crystal & symmetry & case & method & calculated E_gap [eV] & expt. \\
\hline
CuPt-ordered AlInP2 & R3m, rhombohedral & uniaxial strain ε = -1% along [0001] & vdW-DF3-opt1 & 1.4 & Al0.5In0.5P (alloy, F-43m): smallest direct gap 2.69 eV (film, 5 K) \\